We ran r2SCAN-L on Ag4Au2TaNbS8 (space group P-4m2) and found that its formation enthalpy is -0.5 eV/atom.
When Ca4Mg4Sn3Ge (space group I4mm, #107) is calculated with MACE-MPA-0 (machine-learned potential), the formation enthalpy is -0.5 eV/atom.
We ran r2SCAN+SOC on YRu2GeSi (space group I4mm, #107) and found that its formation enthalpy is -0.9 eV/atom.
When Zr3VC2N2 (space group R-3m, #166) is calculated with HSE (remark: not the ground state; doubtful: it includes the strain energy of another functional's geometry), the formation enthalpy is -1.2 eV/atom.
When ordered Ga0.2Al0.8As (space group I-4m2, #119) is calculated with PET-OMAD-S (machine-learned potential), the formation enthalpy is -0.4 eV/atom.
We ran LAK on InAlPSb (space group P222_1, #17) (remark: doubtful: it includes the strain energy of another functional's geometry) and found that its formation enthalpy is -0.3 eV/atom.
When Ba3STe2 (space group P-3m1, #164) is calculated with DFT-LDA, the formation enthalpy is -1.9 eV/atom.
We ran GGA-PBEsol on MgIn5O8 (space group F-43m, #216) and found that its formation enthalpy is -1.7 eV/atom.
We ran GGA-PBEsol on GaAl4N2Sb3 (space group I-4m2, #119) and found that its formation enthalpy is -0.2 eV/atom.
When CaPdTe (space group I4_1md, #109) is calculated with r²SCAN, the formation enthalpy is -1.1 eV/atom.
When ScRhH6 (space group R-3m) is calculated with PBEsol+SOC (remark: doubtful: it includes the strain energy of another functional's geometry), the formation enthalpy is -0.3 eV/atom.
We ran MS-PBEl on CaLa2Ir (space group R-3m) and found that its formation enthalpy is -0.4 eV/atom.
When BaRu2GeAs (space group I4mm, #107) is calculated with r²SCAN, the formation enthalpy is -0.7 eV/atom.
We ran r²SCAN on Ga2AlPSb2 (space group P3m1, #156) and found that its formation enthalpy is -0.3 eV/atom.
We ran optB86b-vdW on InGaBi2O8 (space group P-1, #2) (remark: doubtful: it includes the strain energy of another functional's geometry) and found that its formation enthalpy is -1.3 eV/atom.
We ran r2SCAN+D3(BJ) on Ti3S2Se2Te2 (space group P3m1, #156) and found that its formation enthalpy is -1.2 eV/atom.
When Ba3MgGe2 (space group Pn-3m, #224) is calculated with GGA-PBEsol, the formation enthalpy is -0.3 eV/atom.
We ran r²SCAN on ordered NbGa0.5Al1.5 (space group R-3m, #166) and found that its formation enthalpy is -0.3 eV/atom.
We ran PET-MAD-S 1.6 (machine-learned potential) on Pd2B (space group Pnnm, #58) and found that its formation enthalpy is -0.3 eV/atom.
When Pb4Se2STe (space group Cmmm, #65) is calculated with MACE-MPA-0 (machine-learned potential), the formation enthalpy is -0.5 eV/atom.
When Zr2NiGe (space group P2_1/m, #11) is calculated with GGA-PBEsol, the formation enthalpy is -0.7 eV/atom.
When CuAuSb4 (space group Fdd2, #43) is calculated with HSE, the formation enthalpy is 0.0 eV/atom.
When LaY3Se8 (space group Cm, #8) is calculated with PET-OMAD-S+D3(BJ) (machine-learned potential), the formation enthalpy is -1.6 eV/atom.
When Hf2NiGa3 (space group R-3m, #166) is calculated with rMS-RPBEl, the formation enthalpy is -0.5 eV/atom.
When Sc4Y3N7 (space group Immm, #71) is calculated with DFT-LDA (remark: doubtful: it includes the strain energy of another functional's geometry), the formation enthalpy is -2.2 eV/atom.
When Ta2MoVC4 (space group Pmm2, #25) is calculated with HSE (remark: doubtful: it includes the strain energy of another functional's geometry), the formation enthalpy is -0.2 eV/atom.
We ran MS-B86bl on FeAsO4 (space group I41md) (remark: doubtful) and found that its formation enthalpy is -1.1 eV/atom. When FeAsO4 (P21/c) is measured, the formation enthalpy is -899 kJ/mol (298.15 K, calorimetry).
We ran HSE on AgCuIn2Te4 (space group I-42m, #121) and found that its formation enthalpy is -0.4 eV/atom.
We ran HSE on cobalt arsenide sulfide (CoAsS) (space group Pmn2_1, #31) and found that its formation enthalpy is -0.5 eV/atom.
We ran TM on Ta2MoPt (space group Fm-3m, #225) and found that its formation enthalpy is -0.3 eV/atom.
When Sc2RuAgC (space group P4/mmm, #123) is calculated with SevenNet-0 (machine-learned potential), the formation enthalpy is -0.4 eV/atom.
When Co3Ir3Ni2Si4 (space group I-42m, #121) is calculated with DFT-LDA, the formation enthalpy is -0.4 eV/atom.